PBE+D3(BJ) gives TiPt3SSe7 (space group Pm, no. 6) (at 4 GPa) a volume per atom of 18.8 Å3/atom. DFT-PBE predicts that WIrO6 (space group P4/mmm) (-2.4% uniaxial strain along [001]) has an average DOS within approximately ±0.2 eV of the Fermi level of 0.368 states/eV per atom. GFN1-xTB (tight binding) predicts that AlB3As4 (space group P-43m) (-3% biaxial strain in the (001) plane) has an energy relative to the unstrained structure of 20.14 meV/atom and an average in-plane stress (tensile positive) of -7.333 GPa. PET-OMat-S (machine-learned potential) gives 2H-GaSb (+2% biaxial strain in the (10-10) plane) a volume per atom of 30.9 Å3/atom. DFT-PBE gives Cd7Pb (space group P4/mmm, no. 123) a lowest optical-branch frequency at the BZ center (negative for an imaginary mode) of 37.38 cm⁻¹. DFT-r2SCAN gives zinc blende WN an average DOS within approximately ±0.2 eV of the Fermi level of 0.927 states/eV per atom and an average Fermi velocity of 4.684 10⁵ m/s. DFT-PBE predicts that Be10ZnCdO12 (space group P1, no. 1) (+3% biaxial strain in the (010) plane, other dimensions held) has an electron band mass of 0.54 m_0. PBE+D3(BJ) predicts that WMoS3Se (space group P3m1, no. 156) has a formation enthalpy of -0.87 eV atom⁻¹. PBE+U predicts that MnNbF7 (space group P21/m, no. 11) has a net magnetic moment μ of 0.56 μB per atom. MACE-MPA-0 (machine-learned potential) gives PbSiCSn (space group Pmn21) a lowest optical-branch frequency at the BZ center (negative for an imaginary mode) of 26.34 cm⁻¹. PET-OMat-S (machine-learned potential) gives zinc-blende InP (space group F-43m) (+2% biaxial strain in the (001) plane) a volume per atom of 26.9 Å3/atom. Experiment gives unstrained InP (F-43m) a volume of 25.27 Å³/atom (diffraction). MACE-MPA-0+D3(BJ) (machine-learned potential) gives orthorhombic BaTiO3 a volume per atom of 13.1 Å3/atom. Experiment gives it a volume of 12.87 Å³/atom (diffraction). Stillinger-Weber (force field) gives Cd5S2Se2Te (space group I-4m2) a GH of 30.49 GPa, an E_Hill of 76.80 GPa, an elastic modulus C11 of 93.01 GPa, an elastic modulus C12 of 27.35 GPa, an elastic modulus C13 of 37.53 GPa and an elastic modulus C33 of 88.31 GPa. DFT-PBEsol predicts that In2BAlAs4 (space group P3m1) has an average DOS within approximately ±0.2 eV of the Fermi level of 0.071 states/eV per atom. DFT-PBEsol predicts that CdIn2Se4 (space group I-42m) (-1.2% biaxial strain in the (001) plane) has a volume per atom of 27.7 Å3/atom. SevenNet-0 (machine-learned potential) gives InGaAl2O6 (space group R3, no. 146) (+1.5% biaxial strain in the (0001) plane) a volume per atom of 10.3 Å3/atom. DFT (LDA) gives Zr3TiSe8 (space group Amm2, no. 38) (remark: doubtful: it includes the strain energy of another functional's geometry) a formation enthalpy of -1.10 eV atom⁻¹. DFT-PBE gives V4Ni4SnSi3 (space group P-43m, no. 215) (-1.6% uniaxial strain along [111]) a length of lattice vector a of 5.575 Å, a density of 6.149 g/cm³, a mean distance to the closest neighbouring atom of 2.356 Å, a minimum first-shell coordination distance d_min of V of 2.262 Å, a d_max from V to its first coordination shell of 2.478 Å and an average transverse strain of 0.473 %. PET-OMat-S+D3(BJ) (machine-learned potential) gives cubic AlBiO3 a volume per atom of 10.6 Å3/atom. DFT-PBEsol gives Ti2MoPt (space group Fm-3m, no. 225) an average Fermi velocity of 3.420 10⁵ m/s. SevenNet-l3i5 (machine-learned potential) predicts that PbSnSeTe (space group R3m) (remark: without LO-TO splitting) has a top zone-centre optical mode of 123 cm⁻¹. DFT-PBEsol gives Pb2SeTe (space group R-3m) a computed minimum direct band gap of 0.397 eV. In the lab, PbSe0.5Te0.5 (alloy, Fm-3m) shows a band gap of 0.3 eV (300 K, optical gap). DFT-HSE06 gives anatase TiO2 (space group I41/amd) (at 8 GPa) a computed minimum direct band gap of 3.983 eV. As measured, TiO2 (anatase, I41/amd) at ambient pressure has a smallest direct gap of 3.5 eV. vdW-DF2 gives BiGaO3 (space group P63/mmc) an elastic modulus C13 of 107.7 GPa, an elastic modulus C33 of 166.6 GPa, an elastic modulus C44 of 74.09 GPa, a VRH Poisson's ratio of 0.357, a longitudinal acoustic velocity (polycrystalline average) of 4.804 km s⁻¹ and a vt (polycrystal) of 2.264 km s⁻¹. DFT-PBEsol predicts that Sc2Ti2O7 (space group C2/m) (remark: doubtful) has an electron band mass of 2.81 m_0. DFT-PBE gives B2 ScRu a volume per atom of 16.5 Å3/atom. Measurements on it find a volume of 16.43 Å³/atom (diffraction). PET-OMAD-S (machine-learned potential) gives RbAu3NI (space group P3m1) a formation enthalpy of 0.13 eV atom⁻¹. PBE+D3(BJ) predicts that rock salt ZnS (space group Fm-3m, no. 225) has a formation enthalpy of -0.62 eV atom⁻¹. Experimentally, ZnS (phase not stated) has a formation enthalpy of -205.6 kJ/mol (298 K). DFT-PBEsol predicts that BaCaHf2O6 (space group Pm, no. 6) has an electron band mass of 0.54 m_0. r2SCAN+rVV10 gives body-centered cubic V a volume per atom of 13.2 Å3/atom. As measured, it has a volume of 13.83 Å³/atom (diffraction). PET-OMat-S (machine-learned potential) predicts that K2HgO2 (space group I4/mmm, no. 139) (-1% uniaxial strain along [110]) has a volume per atom of 22.5 Å3/atom. When unstrained K2HgO2 (I4/mmm) is measured, the volume is 21.42 Å³/atom (diffraction). DFT-PBE predicts that Co3Cu2Si (space group P4332, no. 212) has a maximum site-projected spin moment of 1.230 Bohr magnetons.